HSE06 predicts that tetragonal PbZrO3 (lead zirconate) (P4mm, tetragonal) has a theoretical minimum direct band gap of 3.737 eV.
PW91 gives a sheet of HfTe2 (hafnium ditelluride) (biaxially strained in plane by +3%) an electron affinity of 4.78 eV.
PBEsol gives InAlAsBi (Pmm2) (remark: without LO-TO splitting) a highest Γ-point phonon frequency of 308 cm⁻¹.
r2SCAN predicts that rock-salt NbC (Fm-3m) has a density of states within about 0.2 eV of the Fermi energy of 0.356 states/eV per atom and an average electron speed at the Fermi level of 8.419 10⁵ m/s.
PBE predicts that hexagonal Cd2AsI (P-6m2, hexagonal) (at a pressure of 0.5 GPa) has a density of states within about 0.2 eV of the Fermi energy of 0.227 states/eV per atom and an average electron speed at the Fermi level of 4.812 10⁵ m/s.
PET-OMAD-S (machine-learned potential) gives TaSi7C8 (P3m1) a wavenumber of the lowest-lying optical phonon at the Brillouin zone centre (negative if imaginary) of 53.62 cm⁻¹.
PBE predicts that LiAuO (Fddd) (-2.25% uniaxial strain along [100], other dimensions held) has a strain energy of 3.396 meV per atom and a uniaxial stress (tension positive) of -3.708 GPa.
PBE predicts that FePtNi6 (Fm-3m) (-1% biaxial strain in the (111) plane) has a density of states within about 0.2 eV of the Fermi energy of 1.170 states/eV per atom, a degree of spin polarisation around EF of -69.76 %, a maximum spin magnetic moment on a single atom of 3.063 Bohr magnetons, a strain energy of 3.144 meV per atom and a ⟨σ∥⟩ (tension positive) of -4.424 GPa.
PBE gives cubic perovskite calcium stannate an electron band mass of 0.20 mₑ.
rigid-ion Morse (force field) predicts that rhombohedral FeCrO3 (R-3, rhombohedral) (+2.4% strain applied along the [0001] axis) has a volume of 9.8 Å3/atom.
PBEsol predicts that monoclinic Ti2NbHfO8 (Cm, monoclinic) (+1.5% (001) biaxial strain, out-of-plane dimension fixed) (remark: doubtful) has a density of states within about 0.4 eV of the Fermi energy of 0.359 states/eV per atom.
MACE-MPA-0 (machine-learned potential) gives tetragonal PdRh (P4/mmm, tetragonal) (-1.2% strain applied along the [110] axis) (remark: without LO-TO splitting) a highest Γ-point phonon frequency of 189 cm⁻¹.
r2SCAN gives orthorhombic Nb2Pd3Te8 (Pbam, orthorhombic) a density of 6.926 g cm⁻³, an average nearest-neighbour interatomic distance of 2.655 Å, a cell length a of 11.60 Å, a unit-cell parameter b of 16.44 Å, a cell length c of 3.837 Å and an average distance from the Te site to its first coordination shell of 2.729 Å.
PET-MAD-S 1.6 (machine-learned potential) predicts that monoclinic Ge5HfN8 (Pm, monoclinic) (remark: without LO-TO splitting) has a highest Γ-point phonon frequency of 956 cm⁻¹.
PBEsol gives monoclinic AlGaCu2O4 (C2/m, monoclinic) a volume of 10.4 Å3/atom.
GFN1-xTB (tight binding) predicts that trigonal GaInN2 (P3m1, trigonal) (under biaxial strain of +2% in the (0001) plane) has a strain energy of 5.757 meV per atom and a ⟨σ∥⟩ (tension positive) of 3.022 GPa.
MACE-MPA-0 (machine-learned potential) gives monoclinic As2FeAlO6 (C2/m, monoclinic) (remark: without LO-TO splitting) a highest Γ-point phonon frequency of 778 cm⁻¹.
HSE06@PBE predicts that a sheet of Mo2SeS3 (+1.2% uniaxial strain along the shortest lattice vector) (remark: doubtful) has an electron affinity of 3.44 eV.
LDA predicts that MoPBr (P-6m2) (at 3 GPa) has a volume of 17.0 Å3/atom.
As measured, Mg0.25Zn0.75O (alloy, wurtzite, P63mc) has a band gap of 3.8 eV (film, 300 K, optical absorption). HSE06@PBE gives orthorhombic Zn3MgO4 (Pmm2, orthorhombic) (under biaxial strain of +0.75% in the (001) plane) a theoretical minimum direct band gap of 2.900 eV.
PBEsol gives orthorhombic CoRhLu (Imma, orthorhombic) (under biaxial strain of +3% in the (001) plane) a cell length a of 5.019 Å, a unit-cell parameter b of 5.417 Å, a cell length c of 6.948 Å, a density of 11.84 g cm⁻³, an average nearest-neighbour interatomic distance of 2.633 Å and a min. Rh–1NN distance of 2.535 Å.
PBE predicts that rhombohedral GaCrO3 (R32, rhombohedral) (under biaxial strain of +2.25% in the (0001) plane) has a net spin moment of 0.00 Bohr magnetons per atom.
PBE predicts that orthorhombic Hf2ScKO6 (Amm2, orthorhombic) has a cell length a of 8.200 Å, a unit-cell parameter b of 5.704 Å, a cell length c of 5.986 Å, a density of 6.370 g cm⁻³ and an average nearest-neighbour interatomic distance of 2.095 Å.
PBEsol gives a sheet of MoWSe4 an IP of 5.27 eV.
LDA predicts that hexagonal MoSeTe (P-6m2, hexagonal) (under biaxial strain of +1.5% in the (0001) plane) has a hole effective mass mh* harmonically averaged over directions of 0.908 mₑ.
Experiment gives Au (Fm-3m) a bulk modulus of 167 GPa. PBE gives Au (Fm-3m) a bulk modulus of 167 GPa.
SevenNet-0 (machine-learned potential) gives hexagonal TaSiC2 (P63mc, hexagonal) (remark: without LO-TO splitting) a highest Γ-point phonon frequency of 792 cm⁻¹.
PBE predicts that trigonal AlGaP2 (P3m1, trigonal) (P3m1 chemical order, 12% hetero-pairs) has an enthalpy of formation of -0.52 eV atom⁻¹.
r2SCAN gives W5MoN6 (P-6m2) a density of states within about 0.4 eV of the Fermi energy of 0.510 states/eV per atom.
PBE+D3(BJ) gives NaCl-type sodium hydride ([001] axis strained by +2.4%, remaining dimensions unchanged) an εs of 9.3.
LDA gives cubic iron(III) fluoride (Pm-3m, cubic) (+1.6% (001) biaxial strain, out-of-plane dimension fixed) a net spin moment of 1.23 Bohr magnetons per atom.
PET-OMat-S (machine-learned potential) gives orthorhombic FeCs2S2 (Ibam, orthorhombic) a wavenumber of the lowest-lying optical phonon at the Brillouin zone centre (negative if imaginary) of 32.56 cm⁻¹.